Simulation summary

compound & symmetry & system & functional & remark & result & measured \\
\hline
ThSiSe & I4/mmm, No. 139 & neutral selenium on the silicon site, 30-atom cell & GGA-PBEsol & doubtful & density of states within about 0.4 eV of the Fermi level 0.241 states/eV per atom & - \\
chalcopyrite InCuS2 & - & zirconium-for-indium substitution, 1 in 8 & r²SCAN & - & net spin moment of the cell 0.926 μB; largest spin moment on one atom 0.433 μB & - \\
TaNb5As3P3 & Imm2 & neutral Nb vacancy (site 2 of 5), 48-atom cell & r²SCAN+D3(BJ) & - & density of states within about 0.4 eV of the Fermi level 0.352 states/eV per atom & - \\
InMgCl3 & Pm-3m, No. 221 & neutral chlorine on the indium site, 40-atom cell & GGA-PBEsol & doubtful: the moment doesn't fit the electron count, so bands are partly filled on this k-mesh & net spin moment of the cell 1.068 μB; largest spin moment on one atom 0.663 μB & - \\
Sn4CuNiCa2 & Amm2, No. 38 & (010)-oriented surface, 10.9 Å film & LDA & - & density of states within about 0.2 eV of the Fermi level 0.480 states/eV per atom & - \\
Pb2SeTe & I41/amd, No. 141 & (100)-oriented surface, 6.3 Å film & HSE & - & surface energy 0.09 J/m² & - \\
HoSI & Pmmn, No. 59 & two-dimensional crystal, 1 layer & optPBE-vdW & - & largest spin moment on one atom 3.724 μB & - \\
rocksalt CrN & Fm-3m, No. 225 & (001)-oriented surface, 18.2 Å film & TM & not the ground state & work function 3.73 eV & - \\
wurtzite BP & - & bromine-for-phosphorus substitution, 4.17% Br & r²SCAN & doubtful: the cell's symmetry or starting geometry may have kept it from a lower structure & lattice constant a 3.220 Å; lattice constant c 5.302 Å; mean distance from the doped site to its 4 nearest neighbours 2.291 Å; change in volume per atom 1.964 % & - \\
ZnRh5Fe4 & P4/mmm, No. 123 & (110)-oriented surface, 8.4 Å film & r²SCAN & - & work function 4.78 eV & - \\
Pt2SnTiSe8 & P-1, No. 2 & antimony-for-selenium substitution (site 4 of 4), 1 in 16 & LDA & doubtful: it includes the strain energy of another functional's geometry & substitution energy 1.10 eV & - \\
MgSeO4 & Pnma, No. 62 & bromine-for-oxygen substitution (site 3 of 3), 1 in 32 & DD-RSH-CAM & - & net spin moment of the cell 1 μB; largest spin moment on one atom 0.366 μB & - \\
AlNi4 & C2/m, No. 12 & lead-for-aluminum substitution, 1 in 6 & r²SCAN & - & density of states within about 0.4 eV of the Fermi level 1.284 states/eV per atom & - \\
AlInS2Se & Cmc21, No. 36 & - & PET-OMAD-S+D3(BJ) (machine-learned potential) & - & shear modulus (Hill average) 20.65 GPa; Young's modulus (Hill average) 51.89 GPa; Poisson's ratio (Hill average) 0.257 & - \\
SrCu2SnSb2 & P-3m1 & Te substituting for Sb, 1 in 8 & AM05 & - & density of states within about 0.4 eV of the Fermi level 0.221 states/eV per atom & - \\
Al2Zn4Ca & I4/mmm, No. 139 & (101)-oriented surface, 4.1 Å film & r²SCAN & - & density of states within about 0.2 eV of the Fermi level 0.527 states/eV per atom & - \\
Gd2Te3 & Pnma, No. 62 & (001)-oriented surface, 11.6 Å film & HSE & - & net magnetic moment 2.80 μB per atom & - \\
Al & P31m, No. 157 & substitutional indium atom (site 1 of 4), 1 in 54 & GGA-PBEsol & - & substitution energy 0.69 eV & - \\
ZnKRbGe & Amm2, No. 38 & neutral potassium self-interstitial, 32-atom cell & HSE & doubtful & net spin moment of the cell 1 μB & - \\
CuScBaSe3 & Cmcm, No. 63 & - & BEEF-vdW & - & computed band gap 0.73 eV & - \\
ZnCdMg2O4 & Cm, No. 8 & neutral hydrogen interstitial defect, 32-atom cell, from the pure elements & r²SCAN & - & formation energy 1.19 eV & - \\
VAg3Se4 & P-43m, No. 215 & neutral silver self-interstitial, 32-atom cell & GGA-PBEsol & - & computed widest gap near the Fermi level 0.476 eV; computed gap between filled and empty levels 0.000 eV & - \\
BaIn2O4 & P21/m & - & PBE0 & - & computed widest gap near the Fermi level 4.416 eV; computed gap between filled and empty levels 4.416 eV & BaIn2O4 (monoclinic, P21/c): band gap 2.8 eV (powder, diffuse reflectance) \\
MnW2Ti & - & (110) thin film, about 9 Å thick, with Hf for the outermost Ti & GGA-PBEsol & - & work function 4.60 eV & - \\
VGaO4 & C2/m, No. 12 & (001)-oriented surface, 6.2 Å film & optB88-vdW & - & electron affinity 4.65 eV & - \\
Cu3Al2InSe6 & C2 & - & r²SCAN+D3(BJ) & - & mean electron effective mass 0.21 electron masses & - \\
Cd2Mg6KRbP6 & Fmm2, No. 42 & - & HSE & - & formation energy -0.60 eV per atom & - \\
V4AgTe8 & I-4m2 & neutral Te vacancy (4-fold site), 26-atom cell, from the pure elements & GGA-PBEsol & - & formation energy 1.93 eV & - \\
Sn4SbP2 & R-3m, No. 166 & (10-11)-oriented surface, 10.5 Å film & HSE & - & work function 4.59 eV & - \\
Ca5Pd4Ag & P4/mmm & (101) surface, 13.7 Å film & r²SCAN+D3(BJ)-ATM & - & work function 3.38 eV & - \\
Cu13Pd3 & Amm2, No. 38 & neutral palladium on the copper site (site 6 of 7), 32-atom cell & HSE12s & - & density of states within about 0.4 eV of the Fermi level 0.223 states/eV per atom & - \\
rhombohedral CrCl3 & R-3, No. 148 & two-dimensional crystal, 2 layers & r²SCAN+rVV10 & - & largest spin moment on one atom 2.955 μB & - \\